DFT results

monoclinic NbTaN2 in C2 (-1% biaxial strain parallel to (010)) was studied in GGA-PBE, where its cell volume per atom equals 11 Å3/atom.

cubic Mg in Fm-3m was studied in GGA-PBEsol, where its density of states N(E) averaged over approximately EF ± 0.2 eV equals 0.464 states/eV per atom, its modulus of rigidity (Hill average) equals 15.85 GPa, its polycrystalline Young's modulus (Hill) equals 41.62 GPa, its E − E(R-3m) equals 13.27 meV per atom, its ν_VRH equals 0.313 and its longitudinal wave speed cL in a polycrystal equals 5.717 km/s. In experiments on Mg (P63/mmc), the shear modulus is 17 GPa (298 K, annealed), the Young's modulus is 45 GPa (soft), the Poisson's ratio is 0.291 and the longitudinal speed of sound is 5.7 km/s (298 K).

hcp Ag in P63/mmc (+0.5% [0001] uniaxial strain) was studied in GGA-PBE, where its unit-cell edge length a equals 2.933 angstrom, its length of lattice vector c equals 4.807 angstrom, its theoretical density equals 10.01 g/cm^3, its ⟨dNN⟩ equals 2.933 angstrom, its shortest Ag–X distance (X in the first shell) equals 2.933 angstrom and its longest center-to-vertex distance in the Ag coordination polyhedron equals 2.940 angstrom. In the lab, unstrained Ag (Fm-3m) shows a density of 10.49 g/cm³ (at STP). In the lab, unstrained Ag (P63/mmc) shows a = 2.93, c = 4.79 Å (diffraction).

tetragonal Fe2CuScS4 in P4/mmm was studied in GGA-PBE, where its density of states N(E) averaged over approximately EF ± 0.2 eV equals 0.604 states/eV per atom, its spin polarization P close to the Fermi level equals 9.22 % and its largest on-site spin moment equals 2.019 μ_B.

Within GGA-PBE, rhombohedral AlGaSb2 in R3m (+0.5% biaxial strain parallel to (0001)) is found to have an E_strained − E_unstrained of 0.442 meV per atom and a half-trace of the in-plane stress tensor (compression negative) of 0.513 GPa.

cubic Ca3CTe in Pm-3m (-2.25% [001] uniaxial strain) was studied in TPSS, where its cell volume per atom equals 25 Å3/atom.

Within GGA-PBEsol, a sheet of Sb2SeTe2 (-0.8% biaxial strain in its plane) is found to have a ⟨dNN⟩ of 2.929 angstrom, a z_max − z_min of the atomic positions of 7.284 angstrom, a shortest Te–X distance (X in the first shell) of 2.964 angstrom and a longest center-to-vertex distance in the Te coordination polyhedron of 3.125 angstrom.

tetragonal ZnMgO2 in P-4m2 (-1% biaxial strain parallel to (001)) was studied in LDA, where its lowest q = 0 optical phonon frequency ν_opt (minus sign if imaginary) equals 179.1 cm-1, its ε∞ (isotropic average) equals 3.701, its mean long-wavelength refractive index equals 1.924 and its birefringence (ne − no) equals -0.031.

Within EAM (force field), L12 FePd3 in Pm-3m is found to have a modulus of rigidity (Hill average) of 58.63 GPa, a polycrystalline Young's modulus (Hill) of 160.0 GPa, an elastic tensor component C11 of 242.1 GPa, an elastic tensor component C12 of 174.0 GPa, an elastic tensor component C44 of 84.29 GPa and a ν_VRH of 0.364. Experimentally, FePd3 (Pm-3m) has a C11 of 206 GPa (L12 ordered (Cu3Au type), 80 K) and a C44 of 90 GPa (L12 ordered (Cu3Au type), 80 K).

tetragonal TaFeBa2O6 in P4/mmm (external pressure of 6 GPa) was studied in GGA-PBEsol, where its magnetic moment equals 0.4 μ_B/atom.

rhombohedral Nb3Ta2C5 in R-3m was studied in PET-MAD-S 1.6 (machine-learned potential), where its modulus of rigidity (Hill average) equals 126.8 GPa, its polycrystalline Young's modulus (Hill) equals 322.6 GPa, its elastic tensor component C11 equals 398.2 GPa, its elastic tensor component C12 equals 130.2 GPa, its elastic tensor component C13 equals 181.7 GPa and its elastic tensor component C33 equals 344.6 GPa.

monoclinic Mg6Cd2S7Se in Cm was studied in PBEsol+D3(BJ), where its electron effective mass m* equals 0.22 mₑ.

Within GGA-PBE, rocksalt SnTe is found to have a theoretical density of 6.254 g/cm^3, a ⟨dNN⟩ of 3.198 angstrom, a unit-cell edge length a of 6.396 angstrom and a ⟨dNN⟩ (Te site, 6-fold coordination) of 3.198 angstrom. Experimentally, it has a density of 6410 kg/m³, or 6.41 g/cm³ (rock salt, 300 K) and a = 6.313 Å (fcc, 298 K).

Within WC, cubic VSe in Fm-3m (remark: not the ground state) is found to have a density of states N(E) averaged over approximately EF ± 0.2 eV of 1.463 states/eV per atom, an average vF of 2.023 10⁵ m/s, a spin polarization P close to the Fermi level of 84.08 %, a modulus of rigidity (Hill average) of 19.44 GPa, a polycrystalline Young's modulus (Hill) of 53.98 GPa and an elastic tensor component C11 of 182.2 GPa.

Al2NP in P-6m2 was studied in rev-vdW-DF2, where its cell volume per atom equals 20 Å3/atom.

hexagonal PbMn2P2 in P63/mmc was studied in rev-vdW-DF2, where its formation energy per atom equals 0.1 eV/atom.